First-principles data

Within PET-OMAD-S (machine-learned potential), chalcopyrite CuInTe2 is found to have a c44 of 25.79 GPa, a VRH Poisson's ratio of 0.333, a polycrystalline longitudinal elastic wave velocity vl of 3.467 km/s, a polycrystalline transverse sound velocity of 1.734 km/s and a Debye temperature ΘD from the average sound velocity of 186.9 K. Measurements on CuInTe2 (I-42d) find a Poisson's ratio of 0.313, a longitudinal speed of sound of 3.52 km/s (at room temperature, by ultrasonic pulse-echo, on a polycrystal), a transverse speed of sound of 1.853 km/s (polycrystal, 295 K, ultrasonic pulse-echo) and a Debye temperature of 195 K (calorimetric, specific heat). HfSiC2 in R3m (ε_biax = +1.2% in the (0001) plane) was studied in HSE, where its calculated band gap Eg equals 2.10 eV. GaBAsSb in R3m (ε_biax = +0.8% in the (0001) plane) was studied in HSE06@PBE, where its calculated direct band gap equals 1.368 eV. TiAgRu2 in I-4m2 was studied in GGA-PBEsol, where its bulk modulus equals 226 GPa. HfAl2 in I4/mmm was studied in GGA-PBEsol, where its intrinsic resistivity at 300 K equals 17.3 micro-ohm cm. YPd2Si2 in I4/mmm was studied in PET-OMAD-S (machine-learned potential), where its c44 equals 71.62 GPa, its VRH Poisson's ratio equals 0.326, its polycrystalline longitudinal elastic wave velocity vl equals 5.340 km/s, its polycrystalline transverse sound velocity equals 2.711 km/s and its Debye temperature ΘD from the average sound velocity equals 354.4 K. MgZnO2 in R-3m (+4.5% biaxial strain in the (0001) plane) was studied in PET-MAD-S 1.6 (machine-learned potential), where its atomic volume equals 10.1 A^3/atom. Within GGA-PBEsol, SiSe2 in I-42d is found to have a lowest zone-center optical phonon frequency (negative if imaginary) of 64.78 1/cm. Within PET-OMAD-S (machine-learned potential), θ-Al2Cu in I4/mcm is found to have a bulk modulus of 101 GPa. Experimentally, Al2Cu (I4/mcm) has a bulk modulus of 113.4 GPa (4.2 K, ultrasonic pulse-echo). Within WC, CsCl-type RhAl (-1% [111] uniaxial strain) is found to have a density of states within about 0.2 eV of the Fermi energy of 0.267 states/eV per atom, an average Fermi velocity of 5.198 10⁵ m/s, an elastic strain energy of 1.220 meV atom⁻¹ and a σ (uniaxial, tension positive) of -3.131 GPa. Within PET-OMat-S (machine-learned potential), MgSiN2 in R-3m is found to have an atomic volume of 8.6 A^3/atom. ordered In0.25Ga0.5Al0.25As in P-42m was studied in GGA-PBEsol, where its bulk modulus equals 66 GPa.